Simulation summary

In the lab, V2O5 (Pmmn) shows a refractive index of 2.42. γ′-V2O5 [Pnma] was studied in r2SCAN shifted to the HSE06 gap, where its n (E ∥ a, λ = 589 nm) equals 2.30, its n (E ∥ b, λ = 589 nm) equals 2.49 and its refractive index at 589 nm for light polarized along c equals 2.32.
When MgSO4 (Cmcm) is measured, the quadrupole coupling is 2.14 MHz (for S, for ³³S, by solid-state NMR). orthorhombic MgSO$_{4}$ [#31] was studied in r2SCAN meta-GGA, where its absolute value of eQV_zz/h at the sulfur nucleus equals 4.40 MHz and its highest pure quadrupole resonance frequency of sulfur equals 2.20 MHz.
Within r2SCAN meta-GGA, orthorhombic VRuIr$_{2}$ [#40] is found to have a real part of the dielectric constant at a wavelength of 633 nm of 16 and an absorptive part ε$_{2}$ of the complex permittivity for 633 nm light of 48.
Within r2SCAN meta-GGA, trigonal Li$_{2}$SrGeO$_{4}$ [#152] is found to have an average net Bader charge per Li atom of 0.89 e, an average net Bader charge per Sr atom of 1.62 e, an average net Bader charge per Ge atom of 2.38 e and an average net Bader charge per O atom of -1.45 e.
hexagonal CdTe was studied in r2SCAN shifted to the HSE06 gap + spin-orbit coupling, where its computed excess of the optical onset over the energy gap equals 0.12 eV, its direct absorption onset at α = 10 μm⁻¹ equals 2.90 eV, its α$_{direct}$ at λ = 589 nm equals 3.8 per μm and its limiting efficiency of a 0.5-micrometre-thick solar cell based on the direct absorption spectrum equals 29.6 %.
Within r2SCAN meta-GGA, monoclinic Tl$_{2}$Mn$_{2}$InS$_{6}$ [#12] is found to have a m(Mn) of 3.50 μB and a m(In) of 0.03 μB.
rhombohedral Cd$_{4}$SeF$_{6}$ [#166] was studied in r2SCAN shifted to the HSE06 gap, where its computed excess of the optical onset over the energy gap equals 0.02 eV, its direct absorption onset at α = 10 μm⁻¹ equals 3.27 eV, its α$_{direct}$ at λ = 589 nm equals 2.2 per μm and its limiting efficiency of a 0.5-micrometre-thick solar cell based on the direct absorption spectrum equals 29.8 %.
triclinic C$_{13}$H$_{22}$B$_{2}$N$_{2}$Zn [#2] was studied in HSE06 hybrid DFT, where its computed E$_{g}$^dir equals 5.11 eV and its computed band gap with SOC equals 5.04 eV.
Within r2SCAN+rVV10, hexagonal Ba$_{4}$Mg$_{2}$RhCu [#187] is found to have a V$_{zz}$ at the Rh nucleus of 3.48 ×10²¹ V/m², an EFG asymmetry parameter η at the Rh site of 0.00, a V$_{zz}$ at the Cu nucleus of 1.94 ×10²¹ V/m², an EFG asymmetry parameter η at the Cu site of 0.00, an absolute value of eQV_zz/h at the copper nucleus of 10.3 MHz and a highest pure quadrupole resonance frequency of copper of 5.16 MHz.
Within HSE06 hybrid DFT, cubic InPuF$_{6}$ [#225] is found to have a computed E$_{g}$^dir of 3.46 eV.
tetragonal Ba$_{2}$Rh$_{4}$InSn$_{3}$ [#115] was studied in r2SCAN meta-GGA, where its reflectivity for light of wavelength 450 nm equals 51 %, its reflectivity for light of wavelength 550 nm equals 59 %, its reflectivity for light of wavelength 633 nm equals 53 % and its reflectivity for light of wavelength 650 nm equals 53 %.
tetragonal La$_{2}$PdAu$_{3}$Al$_{4}$ [#115] was studied in r2SCAN meta-GGA, where its V$_{zz}$ at the La nucleus equals 6.16 ×10²¹ V/m², its EFG asymmetry parameter η at the La site equals 0.02, its absolute value of eQV_zz/h at the lanthanum nucleus equals 30.7 MHz, its highest pure quadrupole resonance frequency of lanthanum equals 6.58 MHz, its V$_{zz}$ at the Pd nucleus equals 2.00 ×10²¹ V/m² and its EFG asymmetry parameter η at the Pd site equals 0.00.
tetragonal Ba$_{4}$AmO$_{5}$ [#79] was studied in HSE06 hybrid DFT, where its computed E$_{g}$^dir equals 0.39 eV.
Within r2SCAN shifted to the HSE06 gap + spin-orbit coupling, trigonal AgNpTiO$_{6}$ [#163] is found to have an ordinary-ray index of refraction at a wavelength of 589 nm of 2.61 and a refractive index at 589 nm for light polarized along c of 2.89.
BiAl(PO4)2 [C2/m] was studied in r2SCAN meta-GGA, where its computed E$_{g}$^dir equals 4.36 eV and its computed band gap with SOC equals 3.43 eV.
monoclinic Ba$_{3}$YMo$_{2}$O$_{9}$ [#8] was studied in r2SCAN+U shifted to the HSE06 gap, where its n (E ∥ b, λ = 589 nm) equals 1.79, its index of refraction at 35° to the a-axis for a wavelength of 589 nm equals 1.65 and its refractive index at 589 nm at 36° to the c axis equals 1.60.
Within r2SCAN meta-GGA, tetragonal ordered TiMnRhGa$_{0.5}$Al$_{0.5}$ [#115] is found to have a K$_{0}$ of 150 GPa.
tetragonal Ti$_{2}$NiB$_{2}$ [#127] was studied in r2SCAN meta-GGA, where its distance between nearest boron atoms equals 1.83 Å, its Ni–B nearest-neighbor distance equals 2.20 Å and its Ti–B nearest-neighbor distance equals 2.35 Å.
Within r2SCAN+rVV10, monoclinic Y$_{6}$BiSe$_{5}$ [#12] is found to have a mean atomic volume of 25 Å^3/atom.
orthorhombic Cd(NH$_{3}$)$_{2}$B$_{6}$O$_{10}$N$_{2}$H$_{6}$ [#43] was studied in r2SCAN+rVV10, where its 4d-projected electron count per Cd site in the occupied bands equals 10, its centroid of the occupied Cd 4d PDOS (E$_{VBM}$ = 0) equals -6.06 eV, its 2p-projected electron count per B site in the occupied bands equals 1.1, its centroid of the occupied B 2p PDOS (E$_{VBM}$ = 0) equals -5.35 eV, its 2p-projected electron count per O site in the occupied bands equals 4.9 and its centroid of the occupied O 2p PDOS (E$_{VBM}$ = 0) equals -3.10 eV.
Within r2SCAN meta-GGA, Sc6AlBi2 [P-62m] is found to have a total spin moment M$_{spin}$ with spin–orbit coupling (SOC) of 5.62 μB per formula unit.
Sc6NiSe2 [P-62m] was studied in r2SCAN meta-GGA, where its 3d-projected electron count per Sc site in the occupied bands equals 2.0, its centroid of the occupied Sc 3d PDOS (E$_{F}$ = 0) equals -1.50 eV, its 3d-projected electron count per Ni site in the occupied bands equals 8.8, its centroid of the occupied Ni 3d PDOS (E$_{F}$ = 0) equals -2.44 eV, its 4p-projected electron count per Se site in the occupied bands equals 4.7 and its centroid of the occupied Se 4p PDOS (E$_{F}$ = 0) equals -5.11 eV.
Within r2SCAN meta-GGA, monoclinic Ag$_{2}$Ga$_{3}$Al$_{4}$ [#12] is found to have a plasma frequency ω$_{p}$ of 8.10 eV, an rms band velocity at the Fermi level of 11.3 ×10⁵ m/s, a ρλ of 9.09 ×10⁻¹⁶ Ω m², a lowest free-carrier plasma energy of 7.41 eV, a max. plasma freq. of 8.54 eV and a ρλ product along the best axis of 8.45 ×10⁻¹⁶ Ω m².
Within r2SCAN+rVV10, orthorhombic C$_{3}$H$_{6}$KO$_{7}$P [#19] is found to have an enthalpy of formation of -1.2 eV/atom.